r2SCAN run on Ag7Po6 (Pmm2, #25) (remark: with spin-orbit coupling) finished: decomposition energy ΔEd (compound minus competing phases) = 50 meV/atom
r2SCAN run on fergusonite LaNbO4 finished: compression modulus = 103 GPa; vs observed: bulk modulus = 111 GPa (high-pressure study to 3.3 GPa)